Task: estimate the GGA-PBEsol result for orthorhombic AuRbSe (#63) (biaxially strained by +2% in the (001) plane).
Answer: a-axis lattice constant 6.898 Å, b-axis lattice constant 8.528 Å, lattice constant c 6.677 Å, density 6.112 g/cm^3, mean distance to the closest neighbouring atom 2.781 Å and minimum distance from Rb to its nearest neighbors 3.496 Å
Measurements on AuRbSe (Cmcm) find a = 6.782, b = 8.332, c = 6.744 Å (diffraction, on the paper's own axes).

Task: estimate the GGA-PBEsol result for orthorhombic ordered ZnS0.25Se0.5Te0.25 (#25).
Answer: arithmetic mean of the Voigt and Reuss shear moduli 28.71 GPa, Young's modulus (Voigt–Reuss–Hill average) 74.81 GPa, Poisson's ratio from the Hill-averaged bulk and shear moduli 0.303, polycrystalline longitudinal elastic wave velocity v_l 4.392 km s⁻¹ and polycrystalline transverse sound velocity 2.335 km s⁻¹

Q: What does GGA-PBEsol give for Sr3IrC3P2N (Pm)?
A: The Debye temperature from elastic constants is 235.8 K.

Task: estimate the rVV10 result for monoclinic Cu3In3Ni4 (#10) (remark: doubtful: it includes the strain energy of another functional's geometry).
Answer: formation energy from the elements 0.08 eV per atom

Task: estimate the HSE06 hybrid DFT result for rhombohedral BiLaMg2O6 (#146) (ordered R3 structure with 62% unlike-atom pairs).
Answer: density 6.387 g/cm^3, mean distance to the closest neighbouring atom 2.094 Å, a-axis lattice constant 5.505 Å and lattice constant c 29.27 Å

Task: estimate the r2SCAN+D3(BJ) result for monoclinic S (#14) (biaxially strained by -1.2% in the (100) plane).
Answer: cell volume per atom 24.0 A^3/atom
Measurements on unstrained S (P21/c) find a volume of 26.50 Å³/atom (diffraction).

Task: estimate the r2SCAN+SOC result for NaCrSe2 (P-3m1).
Answer: computed energy band gap 0.91 eV

Task: estimate the PET-OMat-S (machine-learned potential) result for Ru5RhCo10 (C222).
Answer: lowest optical-branch frequency at the BZ center (negative for an imaginary mode) 104.0 cm⁻¹

Q: What does r2SCAN meta-GGA give for spinel Ni3S4 (8 GPa)?
A: The cell volume per atom is 14.0 A^3/atom.
In experiments on Ni3S4 (Fd-3m) at ambient pressure, the volume is 15.10 Å³/atom (diffraction).

Q: What does PET-OMAD-S (machine-learned potential) give for rhombohedral Ca4NiO6 (#167)?
A: The arithmetic mean of the Voigt and Reuss shear moduli is 68.06 GPa, the Young's modulus (Voigt–Reuss–Hill average) is 171.2 GPa, the elastic constant C11 is 199.2 GPa, the elastic constant C12 is 73.72 GPa, the elastic constant C13 is 67.79 GPa and the elastic constant C33 is 246.5 GPa.

Q: What does r2SCAN meta-GGA give for rhombohedral CoF6Tl (#148)?
A: The formation energy from the elements is -2.03 eV per atom.

Q: What does r2SCAN+D3(BJ)-ATM give for tetragonal Cu4Si (#87) (+1% uniaxial deformation along [110])?
A: The cell volume per atom is 11.5 A^3/atom.

Task: estimate the SevenNet-0 (machine-learned potential) result for tetragonal AuPd3Y2 (#99).
Answer: elastic constant C44 19.38 GPa, Poisson's ratio from the Hill-averaged bulk and shear moduli 0.403, polycrystalline longitudinal elastic wave velocity v_l 3.650 km s⁻¹, polycrystalline transverse sound velocity 1.469 km s⁻¹ and Debye temperature from elastic constants 182.6 K

Task: estimate the HSE06 hybrid DFT result for orthorhombic Br2LiO4Sb3 (#38) (biaxially strained by +1% in the (100) plane).
Answer: cell volume per atom 17.9 A^3/atom

Task: estimate the GGA-PBEsol result for tetragonal V4W3 (#139) (sheared by +3.6% between the [110] and [001] axes).
Answer: density of states within about 0.2 eV of the Fermi energy 0.949 states/eV per atom, ΔE vs. the undeformed cell 1.655 meV atom⁻¹ and tangential stress 1.500 GPa

Task: estimate the AM05 result for tetragonal Ni4W (#87) (biaxially strained by +1.5% in the (110) plane).
Answer: density of states within about 0.2 eV of the Fermi energy 0.965 states/eV per atom